[OFR2] L12 Pt3Mn (space group Pm-3m), +1% biaxial strain in the (111) plane: mean atomic volume = 14.8 Å³/atom; vs observed: unstrained Pt3Mn (Pm-3m): volume = 14.80 Å³/atom (diffraction)
[WC] TiSi2C3 (space group P3m1): computed Eg^dir = 1.206 eV